First-principles data

With r2SCAN+D3(BJ), we obtain for LaCl (space group C2/m) a calculated bandgap of 0.00 eV.

With PBEsol, we obtain for trigonal RaMgPH (space group P3m1, no. 156) ((0001) plane strained biaxially by +1%, remaining dimensions unchanged) a strain energy of 1.776 meV atom⁻¹ and a half-trace of the in-plane stress tensor (compression negative) of 1.345 GPa.

Calculations on trigonal SrV2PdSe8 (space group P-3, no. 147) with HSE06 yield a calculated lowest direct band-gap energy E_dir of 0.928 eV and an orientationally averaged effective hole mass (harmonic average) of 0.802 mₑ.

With r2SCAN, we obtain for trigonal AgInRuH6 (space group P312, no. 149) (remark: without LO-TO splitting) a highest optical phonon frequency at Γ of 1817 1/cm.

Calculations on orthorhombic Fe2CoNi (space group F222, no. 22) with HSE06 yield a magnetic moment of 2.19 μ_B/atom.

As measured, unstrained Ni2In3 (P-3m1) has a = 4.39 Å (experimental value quoted from a crystallographic compilation). Calculations on trigonal Ni2In3 (space group P-3m1, no. 164) (+1.6% uniaxial strain parallel to [11-20]) with r2SCAN yield an a of 4.372 Å, a c-axis lattice parameter of 5.294 Å, a theoretical density of 8.658 g/cc, an avg. NN distance r_NN of 2.620 Å, a shortest Ni–X distance (X in the first shell) of 2.618 Å and a maximum distance from Ni to its first-shell neighbors of 2.967 Å.

Calculations on trigonal SnSi3 (space group P-3m1, no. 164) (+3% uniaxial strain parallel to [0001]) with PBEsol yield a V/N of 23.7 Å^3/atom.

With SOGGA, we obtain for orthorhombic Ba6Sr2MgCa3 (space group Imm2, no. 44) a ΔE_mix vs. F-43m Ba2SrCa and F-43m Ba2MgCa of 14.72 meV atom⁻¹.